Computed values

PBEsol predicts that CaP2Rh2 in I4/mmm, no. 139 (remark: without LO-TO splitting) has a top optical phonon of 423 cm-1.

rVV10 gives Zr4P2Se3S in Pm (remark: without LO-TO splitting) a top optical phonon of 359 cm-1.

PBEsol predicts that Cd2Hg2Se5Zn in Cm, no. 8 (biaxially strained by +0.75% in the (001) plane) (remark: without LO-TO splitting) has a top optical phonon of 206 cm-1.

r²SCAN gives As2Ga4PSb in I-4, no. 82 (remark: without LO-TO splitting) a top optical phonon of 339 cm-1.

Hartree-Fock gives AgCdNaS4Si in I-4, no. 82 (remark: without LO-TO splitting) a top optical phonon of 540 cm-1.

SevenNet-0 (machine-learned potential) gives Li2Sr in P6/mmm, no. 191 (remark: without LO-TO splitting) a top optical phonon of 229 cm-1.

SevenNet-0 (machine-learned potential) gives GeMn2 in P63/mmc, no. 194 (biaxially strained by +1% in the (0001) plane) (remark: without LO-TO splitting) a top optical phonon of 216 cm-1.

MACE-MPA-0+D3(BJ) (machine-learned potential) gives Al2In2NP3 in Amm2, no. 38 (remark: without LO-TO splitting) a top optical phonon of 570 cm-1.

PBEsol gives Al5MoNbRh in Pmm2, no. 25 (remark: without LO-TO splitting) a top optical phonon of 389 cm-1.

r²SCAN gives Al2BrCuSe3 in Cm, no. 8 (constrained to the CuAl2Se3I lattice) (remark: without LO-TO splitting) a top optical phonon of 397 cm-1.

PBEsol predicts that CdKSb in P63/mmc, no. 194 (remark: without LO-TO splitting) has a top optical phonon of 170 cm-1.

r²SCAN+rVV10 gives GaSSeTl in C2/m, no. 12 (ε_[100] = -3%, uniaxial) (remark: without LO-TO splitting) a top optical phonon of 326 cm-1.

r²SCAN+D3(BJ) predicts that AlCuS2 in Pm, no. 6 (under 0.5 GPa pressure) (remark: without LO-TO splitting) has a top optical phonon of 433 cm-1. Experiment gives AlCuS2 (I-42d) at ambient pressure a highest zone-centre phonon of 446 cm⁻¹ (single crystal, 300 K, Raman scattering).

HSE06 gives Ag2Cu in I4/mmm, no. 139 (remark: without LO-TO splitting) a top optical phonon of 171 cm-1.

HSE06 predicts that Ni5V in P-62m, no. 189 (remark: without LO-TO splitting) has a top optical phonon of 307 cm-1.

BEEF-vdW gives ordered Hg0.6Zn0.4Te in I-4m2, no. 119 (ε_[001] = -2.4%, uniaxial) (remark: doubtful: the differences between the cells may be largely numerical noise or rounding; without LO-TO splitting) a top optical phonon of 169 cm-1.

PBEsol gives Ni6Sc4TiV in C2/m, no. 12 (under 5 GPa pressure) (remark: without LO-TO splitting) a top optical phonon of 292 cm-1.

PBEsol predicts that NbAu3 in Pmmn (remark: without LO-TO splitting) has a top optical phonon of 189 cm-1.

r²SCAN predicts that MgPb2S4Sn in P2/m, no. 10 (constrained to the Pb2MgSnSe4 lattice) (remark: without LO-TO splitting) has a top optical phonon of 222 cm-1.

rev-vdW-DF2 gives AsSSi in P-1, no. 2 (+2.4% uniaxial deformation along [100], cell otherwise fixed) (remark: without LO-TO splitting) a top optical phonon of 517 cm-1.

PET-OMat-S (machine-learned potential) predicts that Nb2PtNi in P4/mmm (remark: without LO-TO splitting) has a top optical phonon of 258 cm-1.

MACE-MPA-0 (machine-learned potential) predicts that Ga5LaNi in P4/mmm, no. 123 (remark: without LO-TO splitting) has a top optical phonon of 215 cm-1.

PBEsol gives ordered Sn0.5Ge0.25Si0.25 in C2, no. 5 (ε_[100] = +2.4%, uniaxial) (remark: without LO-TO splitting) a top optical phonon of 418 cm-1.

MACE-MPA-0 (machine-learned potential) predicts that Ag2La3LiO6 in C2/m, no. 12 (remark: without LO-TO splitting) has a top optical phonon of 616 cm-1.